1. hexagonal Er₃CuAl₃Ge₂ (space group P6̄2m): r2SCAN (remark: 4f levels left out) theoretical bandgap energy 0.00 eV
2. Ni3In (space group Pm-3m): r2SCAN theoretical bandgap energy 0.00 eV [experiment: Ni3In (P63/mmc): band gap 0 eV (a metal, no gap)]